First-principles data

Ce<sub>2</sub>CoRh<sub>3</sub> (space group R-3m) by GGA-PBE → magnetic moment per atom 0.00 μB per atom
orthorhombic Y<sub>3</sub>Ge<sub>5</sub> by r²SCAN → enthalpy of formation -0.77 eV per atom
Cs<sub>2</sub>SnGeBr<sub>6</sub> (space group P2<sub>1</sub>/m) by HSE → theoretical band gap E<sub>g</sub> 3.95 eV; vs experimental value: Cs2SnGeBr6 (alloy, Pm-3m): band gap 1.9 eV (diffuse reflectance)
Ba<sub>2</sub>CuSbF<sub>2</sub> (space group R3m) by r2SCAN+rVV10 with independent particles and HSE06's gap, where absorption reaches 1 per μm (remark: by direct transitions alone, 0.17 eV above the indirect gap) → absorption onset (α = 1 μm⁻¹) 0.91 eV